With r²SCAN, we obtain for Ag2AuCu5 (Amm2) a volume of 14 Å³ per atom.

With r²SCAN, we obtain for Cu<sub>2</sub>AlGaSSe<sub>3</sub> (P1) a volume of 21 Å³ per atom.

Calculations on copper telluride (Cu<sub>2</sub>Te) (Cmcm) (-1% biaxial strain in the (010) plane) with r2SCAN+D3(BJ) yield a volume of 19 Å³ per atom.

Calculations on Sr<sub>2</sub>Cu<sub>2</sub>ZnO<sub>2</sub>S<sub>2</sub> (I4/mmm) with HSE06 yield a volume of 16 Å³ per atom.

With r2SCAN+rVV10, we obtain for fcc Ar (Fm-3m) a volume of 34 Å³ per atom.

Calculations on hexagonal ε-NbN with r²SCAN yield a volume of 11 Å³ per atom. As measured, NbN (Fm-3m) has a volume of 10.47 Å³/atom (diffraction).

Calculations on barium strontium rhodium hydride (BaSrRhH<sub>5</sub>) (Imm2) (-1.2% uniaxial strain along [100]) with SevenNet-l3i5 (machine-learned potential) yield a volume of 15 Å³ per atom.

Calculations on Mn<sub>4</sub>Be<sub>3</sub>S<sub>6</sub>Se (R3m) with PET-OMat-S (machine-learned potential) yield a volume of 19 Å³ per atom.